Calculated properties

Q: What does HSE06 give for CSiSn₂ (space group Cm, monoclinic)?
A: The calculated electronic band gap is 0.00 eV.

Task: estimate the rVV10 result for BiGeTe₃ (space group R-3, rhombohedral).
Answer: cell volume per atom 34.8 Å3/atom

Task: estimate the PBEsol result for YGaSi2O7 (space group C2).
Answer: heat of formation -2.87 eV per atom

Q: What does PBEsol give for Mg₆S₅Te (space group Cm, monoclinic)?
A: The CBM effective mass is 0.24 m_0.

Task: estimate the r2SCAN result for CuNiSn (space group P42/mmc).
Answer: heat of formation -0.05 eV per atom

Task: estimate the HSE06 result for the Sc-Fe-Au compound ScFe₄Au (space group F-43m, cubic).
Answer: lowest Γ-point phonon frequency excluding acoustic modes (imaginary reported as negative) 93.62 cm^-1

Q: What does PET-OMat-S (machine-learned potential) give for the tin zinc selenide Sn₃ZnSe₄ (space group Amm2, orthorhombic) (on the lattice of Cd3ZnSe4) (remark: without LO-TO splitting)?
A: The top zone-centre optical mode is 215 cm^-1.

Q: What does r2SCAN+D3(BJ) give for PtS₂Se₂Sn (space group P-3m1, trigonal) (-1% biaxial strain in the (0001) plane)?
A: The calculated direct gap Eg,dir is 1.592 eV.

Q: What does PBEsol give for AsClSr₂ (space group R-3m, rhombohedral) (+3% biaxial strain in the (0001) plane)?
A: The strain energy Es is 10.54 meV atom⁻¹ and the average in-plane stress (tensile positive) is 1.807 GPa.

Q: What does HISS+SOC give for Ge₇Si₄Sn (space group P1, triclinic) (+1.6% biaxial strain in the (001) plane, other dimensions held)?
A: The calculated electronic band gap is 0.89 eV.

Q: What does r2SCAN+D4 give for Ga₂STe (space group P6₃mc, hexagonal) (+2.4% biaxial strain in the (0001) plane, other dimensions held)?
A: The calculated electronic band gap is 0.95 eV.

Task: estimate the r2SCAN result for the Mg-Mn-Pt compound MgMnPt₂ (space group Pmmm, orthorhombic).
Answer: longest Pt bond length in the first coordination shell 2.937 Å

Task: estimate the HISS+SOC result for the copper titanium telluride Cu₄TiTe₄ (space group I-42m, tetragonal).
Answer: calculated electronic band gap 1.56 eV

Q: What does r2SCAN give for CdSe₂Te₂Zn₃ (space group Cm, monoclinic) (+1.2% biaxial strain in the (001) plane)?
A: The cell volume per atom is 27.5 Å3/atom.

Q: What does rev-vdW-DF2 give for Sr2LaNbO6 (space group C2/m)?
A: The cell volume per atom is 15.2 Å3/atom.

Task: estimate the PBEsol result for the lanthanum germanide LaGe (space group Pnma, orthorhombic).
Answer: DOS within ~0.2 eV of EF 0.862 states/eV per atom, polycrystalline shear modulus in the Voigt-Reuss-Hill approximation 41.01 GPa, Young's modulus E in the Hill approximation 103.1 GPa, νH 0.257, longitudinal wave velocity of the polycrystalline aggregate 4.298 km s⁻¹ and polycrystalline transverse sound velocity 2.459 km s⁻¹

Q: What does revTPSS give for Zr2CO (space group R3m) (on the lattice of Ti2CO)?
A: The DOS within ~0.2 eV of EF is 0.150 states/eV per atom and the average Fermi velocity is 5.522 10⁵ m/s.

Q: What does AM05 give for ScPdGe (space group P-62m)?
A: The cell volume per atom is 16.7 Å3/atom.

Task: estimate the HSE06 result for the tantalum aluminum carbide TaAlC₂ (space group P4/mmm, tetragonal).
Answer: cell volume per atom 10.4 Å3/atom

Q: What does N12 give for zinc-blende GaAs (space group F-43m)?
A: The cell volume per atom is 22.5 Å3/atom.
In the lab, it shows a volume of 22.59 Å³/atom (diffraction).

Task: estimate the r2SCAN result for PdPt5Ag2 (space group Immm) (-0.8% uniaxial strain along [001]).
Answer: DOS within ~0.2 eV of EF 0.866 states/eV per atom, strain energy Es 0.402 meV atom⁻¹ and uniaxial stress (tension positive) -1.112 GPa

Q: What does HSE06 give for SrCa3Ge2O8 (space group Pm)?
A: The average Ge-site bond length (6 nearest neighbors) is 1.970 Å.

Task: estimate the HSE06 result for the potassium lanthanum barium fluoride KLaBaF₆ (space group P3, trigonal).
Answer: calculated direct gap Eg,dir 9.058 eV, polycrystalline shear modulus in the Voigt-Reuss-Hill approximation 28.24 GPa, Young's modulus E in the Hill approximation 71.27 GPa, elastic tensor component C11 92.32 GPa, elastic tensor component C12 37.95 GPa and elastic tensor component C13 25.55 GPa

Q: What does PBEsol give for the beryllium cadmium zinc selenide Be₂CdZn₂Se₅ (space group R3m, rhombohedral)?
A: The cell volume per atom is 21.2 Å3/atom.

Task: estimate the PBEsol result for Ca₃I₂MgNP (space group Pm, monoclinic).
Answer: CBM effective mass 0.48 m_0

Q: What does PBEsol+SOC give for 1T-MnO₂ (space group P-3m1, trigonal)?
A: The highest spin magnetic moment among all atomic sites is 2.825 Bohr magnetons and the magnitude of the largest atomic orbital magnetic moment is 0.018 Bohr magnetons.
Experiment gives MnO2 (P42/mnm) an ordered moment of 2.34 μB (for Mn).

Q: What does RS-DDH give for the barium strontium indium oxide BaSrIn₄O₈ (space group P-31m, trigonal)?
A: The calculated direct gap Eg,dir is 3.633 eV.

Task: estimate the r2SCAN+D3(BJ) result for As₄Se₃Te₃ (space group Cm, monoclinic) (remark: doubtful).
Answer: direction-averaged hole mass mh (harmonic mean) 0.284 m_0

Q: What does PBEsol give for Hg2Zn3S4Se (space group Imm2)?
A: The cell volume per atom is 22.1 Å3/atom.

Task: estimate the HSE12 result for the chromium telluride CrTe₂ (space group P6₃/mmc, hexagonal) (remark: not the ground state; doubtful).
Answer: calculated electronic band gap 1.03 eV

Task: estimate the r2SCAN result for the magnesium cadmium zinc selenide Mg₂CdZnSe₄ (space group P-42m, tetragonal) (on the lattice of Mg2CdZnS4).
Answer: lowest Γ-point phonon frequency excluding acoustic modes (imaginary reported as negative) 22.85 cm^-1, relative permittivity εr (electronic contribution, averaged over directions) 5.239, n_avg (long-wavelength limit, mean over directions) 2.289 and optical anisotropy Δn (ne − no) -0.024

Task: estimate the r2SCAN result for KNa2SbO4 (space group I-42m).
Answer: CBM effective mass 0.47 m_0